Calculated properties

C11b WSi2, (001)-oriented surface, 7.9 Å thick film
functional: DFT (LDA)
work function: 4.64 eV
measured: WSi2 (I4/mmm): work function = 4.7 eV (300 K)

MnPdGe (P-62m), (10-10)-oriented surface, 4.1 Å thick film
functional: DFT-PBEsol
work function: 4.47 eV

TaSe2 (P63/mmc), two-dimensional structure, 1-layer slab
functional: PBE+D3(BJ)
work function: 5.35 eV
measured: TaSe2 (P63/mmc): work function = 5.5 eV (film, 4 layers, in-situ ultraviolet photoemission)

WMoTe4 (Pmn21), two-dimensional structure, 4L
functional: DFT (r2SCAN)
work function: 4.55 eV

TiSi (Cmmm), (010)-oriented surface, 8.3 Å thick film
functional: revPBE
work function: 3.18 eV

VTaC2 (P4/mmm), (110)-oriented surface, 4.4 Å thick film
functional: DFT (r2SCAN)
work function: 3.48 eV

K (Im-3m), (111)-oriented surface, 12.0 Å thick film
functional: DFT-PBEsol
work function: 2.18 eV
measured: K (Im-3m): work function = 2.3 eV

NbMoAs4 (C2/m), (100)-oriented surface, 12.6 Å thick film
functional: r2SCAN+rVV10
work function: 4.90 eV

Ta2WCN2 (Amm2), (010)-oriented surface, 4.4 Å thick film
functional: DFT-PBEsol
work function: 4.10 eV

L12 MnPt3 (Pm-3m), (111)-oriented surface, 9.1 Å thick film
functional: DFT (r2SCAN)
work function: 5.12 eV

Hf3CN2 (Immm), (001)-oriented surface, 19.3 Å thick film
functional: DFT (LDA)
work function: 2.75 eV

Zr2CN (R-3m), (10-10)-oriented surface, 3.8 Å thick film
functional: DFT-PBE
work function: 2.54 eV

Re (P63/mmc), (0001) surface, 15.7 Å film
functional: DFT (r2SCAN)
work function: 5.14 eV
measured: Re (hcp, P63/mmc): work function = 5.5 eV ((0001) face, highest reported value)

HfTe2, neutral Te antisite on the Hf site (TeHf) in a sheet, 36-atom simulation cell
functional: DFT (LDA)
work function: 4.89 eV

TaV (Cmmm), (100) surface, 8.0 Å film
functional: DFT-PBE
work function: 3.70 eV

TiGeSi (F222), (110)-oriented surface, 4.3 Å thick film
functional: DFT-PBE
work function: 3.81 eV

Al2TeSe, Al-site Pb (PbAl) (next to 1 Al and 3 Te) in a sheet, 1 in every 18 substituted
functional: DFT-PBE
remark: doubtful
work function: 4.10 eV

IrPtCoAl3 (P4mm), (110)-oriented surface, 8.1 Å thick film
functional: DFT-PBE
work function: 4.93 eV

CsY, (10-10)-cut slab, roughly 8 Å in thickness, outermost Cs sites occupied by Rb
functional: DFT (LDA)
work function: 2.50 eV

FeB-type HfSi (Pnma), (001) surface, 10.5 Å film
functional: DFT-PBE
work function: 4.04 eV

TaWN2 (P3m1), (11-20)-oriented surface, 7.7 Å thick film
functional: DFT-PBEsol
work function: 3.61 eV

NbNiAl2 (I-4m2), (100) surface, 5.7 Å film
functional: DFT (r2SCAN)
work function: 4.28 eV

WMoSi4 (Cmme), (110)-oriented surface, 5.9 Å thick film
functional: DFT-PBE
work function: 4.83 eV

HfTiC2 (R-3m), (11-20)-oriented surface, 4.7 Å thick film
functional: DFT (LDA)
work function: 4.06 eV

face-centered cubic Pt, (001)-oriented surface, 15.9 Å thick film
functional: DFT-PBE
work function: 5.68 eV
measured: Pt (Fm-3m): work function = 5.7 eV (approximate value)

Ag2Al3 (C2/m), (001)-oriented surface, 10.0 Å thick film
functional: DFT (r2SCAN)
work function: 4.23 eV

Ta2PdS6 (C2/m), sheet, 2 layers
functional: DFT (LDA)
work function: 5.82 eV

AuCdSb (F-43m), (110)-oriented surface, 11.8 Å thick film
functional: PBE+D3(BJ)
work function: 4.46 eV

AuIn4 (Ccce), (110)-oriented surface, 11.4 Å thick film
functional: DFT-PBE
work function: 3.97 eV

Ti4CN (C2/m), (100)-oriented surface, 8.9 Å thick film
functional: DFT (LDA)
work function: 4.07 eV

CrB2, (11-20) film, about 7 Å thick, with W for the outermost Cr
functional: DFT (LDA)
remark: doubtful
work function: 5.40 eV

TiAu2 (I4/mmm), (001)-oriented surface, 12.7 Å thick film
functional: AM05
work function: 4.97 eV